Formula & Symmetry & Functional & Result & measured \\
\hline
Dy3Au8In5 & Pm-3m & PBE & volume 22 Å3/atom & - \\
Au2Sc3F15 & P-1 & r²SCAN+rVV10 & volume 18 Å3/atom & - \\
BaGa2O4 & No. 40 & r²SCAN+U & volume 16 Å3/atom & - \\
Pb2ZrVO6 & No. 107 & r²SCAN+U & magnetic moment per atom 0.0 μB/atom & - \\
MgBeSe2 & No. 65 & HSE06 & calculated minimum direct energy gap 3.90 eV; D_calc 3.52 g/cm3; energy above the lowest-energy combination of other phases 98 meV atom⁻¹ & - \\
Ba5OTe4 & No. 129 & HSE06 & calculated minimum direct energy gap 2.41 eV & - \\
Be3P4O13 & P1 & r2SCAN & enthalpy of formation -2.6 eV per atom & - \\
ordered K0.5Na0.5AuS2 & No. 128 & HSE06 & calculated bandgap 1.8 eV & - \\
NaSbO3 & No. 12 & r2SCAN & enthalpy of formation -1.7 eV per atom & - \\
Cs2Li4Te2Se & I4/mmm & r2SCAN & D_calc 3.96 g/cm3; energy above the lowest-energy combination of other phases 55 meV atom⁻¹; cohesive energy (E_coh) 2.90 eV per atom & - \\
Fe2O3 & No. 164 & r²SCAN+U & enthalpy of formation -1.6 eV per atom & Fe2O3 (haematite, R-3c): formation enthalpy -824.2 kJ/mol (298.15 K) \\
ScTiN2 & No. 166 & r2SCAN & D_calc 4.85 g/cm3; energy above the lowest-energy combination of other phases -1 meV atom⁻¹; electronic density of states at the Fermi level N(EF) 0.33 per eV per atom & - \\
LaAl3C3 & No. 194 & r²SCAN+D3 & magnetic moment per atom 0.0 μB/atom & - \\
Cs3Fe4S6 & No. 2 & r2SCAN & enthalpy of formation -1.0 eV per atom & - \\
Fe7RhH & Cm & r2SCAN & enthalpy of formation -0.1 eV per atom & - \\
RbAuS & No. 11 & r²SCAN+rVV10 & magnetic moment per atom 0.0 μB/atom & - \\
willemite-II Si3N4 & - & r2SCAN & calculated bandgap 4.7 eV & Si3N4 (amorphous): band gap 5.0 eV (stoichiometric) \\
NbVO4 & No. 19 & r²SCAN+rVV10 & calculated bandgap 0.2 eV & - \\
BeZrN2 & I-42d & r2SCAN & D_calc 4.68 g/cm3; energy above the lowest-energy combination of other phases 315 meV atom⁻¹; cohesive energy (E_coh) 6.01 eV per atom & - \\
WBr2Cl & Fddd & r²SCAN+U & enthalpy of formation -0.8 eV per atom & - \\
YPS & P21/m & r2SCAN & magnetic moment per atom 0.0 μB/atom & - \\
BaAuBi & F-43m & r²SCAN+rVV10 & volume 33 Å3/atom & BaAuBi (P63/mmc): volume 31.84 Å³/atom (diffraction) \\
Tl2MnF6 & No. 131 & r²SCAN+U & maximum local magnetic moment 4.18 Bohr magnetons; μ_0M_s 0.00 T; energy gain of the FM state over the most stable alternative spin configuration -30.8 meV per magnetic atom & - \\
RbAuBr3 & No. 139 & r2SCAN & magnetic moment per atom 0.0 μB/atom & - \\
PdO2 & Pnnm & r2SCAN & magnetic moment per atom 0.0 μB/atom & - \\
Li3FeCr3O8 & No. 12 & r²SCAN+U & volume 9 Å3/atom & - \\
CsSr2InCl6 & No. 146 & r²SCAN+rVV10 & D_calc 3.10 g/cm3; energy above the lowest-energy combination of other phases 74 meV atom⁻¹; cohesive energy (E_coh) 3.90 eV per atom & - \\
Li2Ni3F8 & No. 186 & r²SCAN+U & enthalpy of formation -2.5 eV per atom & - \\
Pa2CuSn6 & No. 225 & r2SCAN & maximum local magnetic moment 1.17 Bohr magnetons; μ_0M_s 0.00 T; abs((N_↑ − N_↓)/(N_↑ + N_↓)) at EF 0.0 %; energy gain of the FM state over the most stable alternative spin configuration -45 meV per magnetic atom & - \\
SrBe2N2 & No. 140 & HSE06 & calculated minimum direct energy gap 3.18 eV; D_calc 3.77 g/cm3; energy above the lowest-energy combination of other phases -121 meV atom⁻¹ & - \\
Be2Cl3F & No. 162 & r²SCAN+rVV10 & calculated bandgap 7.0 eV & - \\
Mn2TiSn & No. 225 & r²SCAN+rVV10 & enthalpy of formation -0.3 eV per atom & - \\